DFT-r2SCAN predicts that Zn$_4$PbGeO$_8$ (space group C2/m) has a formation energy of -1.54 eV/atom.
DFT-PBEsol gives InGa$_2$Al$_3$As$_6$ (space group P3m1) a cell volume per atom of 23.8 Å^3/atom.
mBEEF predicts that Nb$_3$W$_2$Mo$_3$ (space group Immm) has an average DOS within approximately ±0.2 eV of the Fermi level of 0.449 states/eV per atom.
As measured, C12H12O4 (C2/m) at ambient pressure has a volume of 9.20 Å³/atom (293 K, diffraction). PET-OMat-S+D3(BJ) (machine-learned potential) predicts that C12H12O4 (space group C2/m) (at 1.5 GPa) has a cell volume per atom of 8.0 Å^3/atom.
HSE06+D3 gives ZrSn$_2$S$_4$Se$_2$ (space group Cm) (+2.4% uniaxial strain along [010]) an average electron effective mass of 0.68 m0.
DFT-PBEsol gives Ni5GaP (space group P4/mmm) (-0.8% biaxial strain in the (100) plane) a calculated E$_{gap}$ of 0.00 eV.
EAM (force field) predicts that Pt$_5$Cu (space group P$\bar{6}$m2) has a cell volume per atom of 14.4 Å^3/atom.
DFT-r2SCAN predicts that Sr8Ir4Fe3Co (space group R3m) (on the lattice of Sr8Ir4CoPt3) has an average DOS within approximately ±0.4 eV of the Fermi level of 0.714 states/eV per atom, a spin polarization P close to the Fermi level of -31.33 % and a largest local spin magnetic moment μ$_{spin}$ of 2.943 μB.
PET-MAD-S 1.6 (machine-learned potential) predicts that rubidium germanium chloride (space group R$\bar{3}$) has a formation energy of -1.47 eV/atom.
SCAN predicts that Rh$_4$LiGaGe$_2$ (space group P4/mmm) (on the lattice of Co4LiGaGe2) has an average DOS within approximately ±0.2 eV of the Fermi level of 0.287 states/eV per atom.
DFT-PBEsol predicts that Al$_2$PAs (space group P$\bar{3}$m1) has a cell volume per atom of 17.0 Å^3/atom.
DFT-r2SCAN predicts that Ba$_4$PtAu (space group C2/m) has an avg. NN distance at the Au site (6 neighbors) of 3.257 Å.